DFT results

monoclinic HfTaMoC<sub>3</sub> in C2
functional: WC
density of states within about 0.4 eV of the Fermi level: 0.397 states/eV per atom

NbWS2Se2 in P3m1
functional: GFN1-xTB (tight binding)
lowest optical phonon at the zone centre (negative if imaginary): 12.07 cm⁻¹

monoclinic Ag<sub>7</sub>CuNi<sub>4</sub>Sn<sub>4</sub> in Pm, under biaxial strain of +2% in the (010) plane
functional: PBE
volume: 17.2 Å³ per atom

trigonal SrGaSnH in P3m1
functional: r2SCAN
lowest optical phonon at the zone centre (negative if imaginary): 102.7 cm⁻¹

Li4Cl3Br in C2/m
functional: GW (G0W0 from PBEsol)
calculated smallest direct gap: 8.020 eV

monoclinic GeSiCSn in Cm
functional: r2SCAN
shortest distance from C to its first shell of neighbours: 1.804 Å
longest distance from C to its first shell of neighbours: 1.861 Å

orthorhombic ordered Hf<sub>0.5</sub>Zr<sub>0.5</sub>O<sub>2</sub> in Pmmn
functional: GW (G0W0 from PBE)
calculated smallest direct gap: 5.813 eV

orthorhombic B<sub>6</sub>N<sub>5</sub>As in Amm2
functional: PBE+D3(BJ)
volume: 10.0 Å³ per atom

cubic Mn in Im-3m
functional: MEAM (force field)
energy relative to the P4132 structure: 15.26 meV/atom

rock-salt KF
functional: r2SCAN+D3(BJ)-ATM
remark: doubtful
hole mass (harmonic mean over directions): 2.815 m_e

tetragonal Pb<sub>2</sub>HfTiO<sub>6</sub> in I4mm, 2.5 GPa
functional: rev-vdW-DF2
remark: doubtful
mean electron mass: 0.84 electron masses

orthorhombic VCr<sub>2</sub>MoN<sub>4</sub> in Pmm2
functional: SevenNet-0 (machine-learned potential)
energy of formation: -0.57 eV per atom

NiAs-type CoS
functional: PET-OMat-S (machine-learned potential)
volume: 12.5 Å³ per atom
experimental value: volume = 12.66 Å³/atom (diffraction)

orthorhombic LaAlO<sub>3</sub> in Imma, 4 GPa
functional: PBEsol
lattice constant a: 5.305 Å
lattice constant b: 7.490 Å
lattice constant c: 5.327 Å
density: 6.713 g/cm³
mean distance to the nearest neighbour: 1.999 Å
shortest distance from Al to its first shell of neighbours: 1.885 Å
experimental value: LaAlO3 (rhombohedral perovskite, R-3c) at ambient pressure: density = 6.51 g/cm³

orthorhombic SnSi<sub>3</sub>CGe<sub>3</sub> in Amm2, uniaxially strained by -2% along [010]
functional: PBE
volume: 19.1 Å³ per atom

Na2H3CO4F in P21/m, -2% biaxial strain in the (010) plane
functional: r2SCAN
volume: 9.3 Å³ per atom